First-principles data

Crystal & Space group & Case & Method & Remark & Highest zone-center phonon frequency [cm-1] & measured \\
\hline
lithium rhodium fluoride LiRhF4 & #65 & uniaxial strain ∥ [010]: +1.2% & r2SCAN & without LO-TO splitting & 572 & - \\
hexagonal MnCoGe & - & uniaxial strain ∥ [11-20]: -1.5% & SevenNet-0 (machine-learned potential) & without LO-TO splitting & 264 & - \\
calcium zirconium boride CaZrB4 & #191 & - & HSEsol+SOC & without LO-TO splitting & 787 & - \\
Zn3SbI3 & #6 & - & r2SCAN+D3(BJ)-ATM & without LO-TO splitting & 249 & - \\
RbAlPH & #186 & +3% biaxial strain in (0001), no Poisson relaxation & PBEsol & without LO-TO splitting & 1625 & - \\
Ca2AuAl7 intermetallic & #99 & - & PET-OMAD-S (machine-learned potential) & without LO-TO splitting & 389 & - \\
Mg3Al intermetallic & #225 & - & r2SCAN & without LO-TO splitting & 268 & - \\
scandium indium sulfide ScInS2 & #160 & - & PET-OMAD-S (machine-learned potential) & without LO-TO splitting & 314 & - \\
In4GaP2Sb3 & R3m & +2% biaxial strain in the (0001) plane, other dimensions held & SevenNet-l3i5+D3(BJ) (machine-learned potential) & without LO-TO splitting & 342 & - \\
pyrophyllite dehydroxylate (Al2Si4O11) & - & (001) plane strained biaxially by +2.25% & HSE06+D3(BJ) & without LO-TO splitting & 1107 & - \\
NaAu3TiTe4 & P-43m & - & SevenNet-l3i5 (machine-learned potential) & without LO-TO splitting & 224 & - \\
W2VB4 & Immm & - & PBEsol & without LO-TO splitting & 921 & - \\
Ga2AlAs2Sb5 & #160 & - & PBEsol & without LO-TO splitting & 290 & - \\
In4Al2NSb5 & #6 & - & PBEsol & without LO-TO splitting & 477 & - \\
Ag2CO3 & P21/m & at 4 GPa & r2SCAN & without LO-TO splitting & 1543 & - \\
HfPdCuIn intermetallic & #216 & (110) plane strained biaxially by +4.5% & HSE03 & without LO-TO splitting & 167 & - \\
GeSbTe3 & #160 & uniaxial strain ∥ [1-100]: -1.6% & LDA & without LO-TO splitting & 188 & - \\
sodium bismuth telluride NaBiTe2 & #160 & - & r2SCAN & without LO-TO splitting & 144 & - \\
Li2TeBr4I2 & #87 & - & MACE-MPA-0 (machine-learned potential) & without LO-TO splitting & 247 & - \\
rock salt ScS & #225 & uniaxial strain ∥ [001]: -1.5% & PET-MAD-S 1.6 (machine-learned potential) & without LO-TO splitting & 356 & - \\
InGa2BSb4 & #160 & - & r2SCAN & without LO-TO splitting & 530 & - \\
lithium copper bismuth sulfide LiCu2BiS4 & #121 & - & HSE06 & without LO-TO splitting & 379 & - \\
indium selenide InSe & #12 & uniaxial strain ∥ [001]: -3% & rVV10 & doubtful: it relaxed to a cell whose proportions differ from the given one's by over 8%; without LO-TO splitting & 199 & unstrained InSe (gamma (layered), R3m): highest zone-centre phonon = 227 cm⁻¹ (Raman) \\
Mg3PCl3 & #6 & - & HSE06 & without LO-TO splitting & 434 & - \\
calcium platinum oxide CaPtO3 & #63 & - & PBEsol & without LO-TO splitting & 660 & - \\
Ga3Al3P4Bi2 & Pmm2 & - & r2SCAN & without LO-TO splitting & 435 & - \\
Sr2SeTe & #123 & - & r2SCAN & without LO-TO splitting & 152 & - \\
TaNi6Sn intermetallic & #123 & - & PET-OMat-S (machine-learned potential) & without LO-TO splitting & 248 & - \\
CuAsS & P-3m1 & -2.4% biaxial strain in the (10-10) plane & HSE06 & without LO-TO splitting & 466 & - \\
La2CuPS5 & #46 & - & PBEsol & without LO-TO splitting & 460 & - \\
sodium lanthanum bismuth sulfide Na2LaBiS4 & #10 & uniaxial strain ∥ [100]: +0.5% & PBEsol & without LO-TO splitting & 258 & - \\
magnesium cadmium zinc sulfide MgCd2ZnS4 & #160 & - & GAM & without LO-TO splitting & 356 & - \\